crystal & symmetry & system & method & remark & result & measured \\
\hline
Al$_{3}$Cu$_{3}$AgPt$_{5}$ & P2/m & -2% biaxial strain in the (100) plane & EAM (force field) & doubtful: it relaxed to a cell whose proportions differ from the given one's by over 8% & average volume per atom 13.9 Å³ per atom & - \\
CuNiLi$_{2}$O$_{4}$ & I$\bar{4}$m2 & - & GGA-PBEsol & - & a-axis lattice constant 3.989 Å; lattice parameter c 8.263 Å; density 5.054 g/cm3; avg. NN distance r$_{NN}$ 1.916 Å; minimum nearest-neighbour distance for Ni 1.862 Å & - \\
Mo$_{5}$W & P2/m & - & GGA-PBEsol & - & shortest Mo–neighbor distance in the first coordination shell 2.707 Å; maximum distance from Mo to its first-shell neighbors 2.720 Å & - \\
MoHfSi & Pnma & +1.5% biaxial strain in the (001) plane & GGA-PBEsol & doubtful: the average over energy may be far from the value at the Fermi level itself, and can even change the other way & near-Fermi-level density of states (DOS, window half-width ≈ 0.4 eV) 0.437 states/eV per atom & - \\
MoTiN$_{2}$ & P$\bar{6}$m2 & - & PET-MAD-S 1.6 (machine-learned potential) & - & G$_{VRH}$ 116.9 GPa; E$_{VRH}$ 311.0 GPa; C$_{11}$ 413.1 GPa; C$_{12}$ 203.4 GPa; C$_{13}$ 280.1 GPa; C$_{33}$ 402.7 GPa & - \\
Ti2AlN & P63/mmc & +0.5% biaxial strain in the (10-10) plane & SevenNet-0 (machine-learned potential) & - & average volume per atom 13.4 Å³ per atom & - \\
ZnPtSeTe & P4/mmm & - & r²SCAN & - & ΔE$_{f}$ -0.28 eV atom⁻¹ & - \\
In$_{2}$Li$_{2}$RbCs$_{3}$F$_{12}$ & R3m & - & PET-MAD-S 1.6 (machine-learned potential) & - & frequency of the lowest Γ-point optical mode (negative values denote imaginary frequencies) -63.93 cm⁻¹ & - \\
Sn4AsF4Cl & Cm & +2% biaxial strain in the (010) plane & vdW-DF2 & - & energy relative to the unstrained structure 2.188 meV atom⁻¹; mean in-plane stress σ$_{∥}$ (positive = tensile) 0.682 GPa & - \\
cubic TaKO$_{3}$ & - & started as R3c & vdW-DF-cx & doubtful: it includes the strain energy of another functional's geometry & E − E(Pnma) -283.2 meV atom⁻¹ & - \\
WTaS$_{4}$ & - & atomically thin sheet & GGA-PBEsol & - & vacuum work function 5.87 eV & - \\
TiZrLaKO$_{6}$ & P2/m & at 3 GPa & GGA-PBE & - & maximum distance from Zr to its first-shell neighbors 2.109 Å; dilatation ΔV/V -1.798 % & - \\
Ga$_{7}$As$_{6}$Sb & I$\bar{4}$m2 & +1.6% biaxial strain in the (001) plane & GGA-PBEsol & - & energy relative to the unstrained structure 3.692 meV atom⁻¹; mean in-plane stress σ$_{∥}$ (positive = tensile) 1.631 GPa & - \\
SiO$_{2}$ & P4$_{2}$/mnm & on the lattice of GeO2 & GGA-PBEsol & without LO-TO splitting & top zone-centre optical mode 732 cm⁻¹ & unstrained SiO2 (P3221): highest zone-centre phonon = 1157 cm⁻¹ (1.5 K, infrared reflectivity fit) \\
AlBN$_{2}$ & P3m1 & +0.75% shear strain between [1-100] and [11-20] & PET-MAD-S 1.6 (machine-learned potential) & - & energy relative to the unstrained structure 0.185 meV atom⁻¹; shearing stress (τ) 1.015 GPa & - \\
MoP & P$\bar{6}$m2 & +2.4% biaxial strain in the (0001) plane, other dimensions held & GGA-PBE & - & near-Fermi-level density of states (DOS, window half-width ≈ 0.2 eV) 0.461 states/eV per atom; mean Fermi velocity ⟨v$_{F}$⟩ 5.444 10⁵ m/s; energy relative to the unstrained structure 22.85 meV atom⁻¹; mean in-plane stress σ$_{∥}$ (positive = tensile) 9.790 GPa & - \\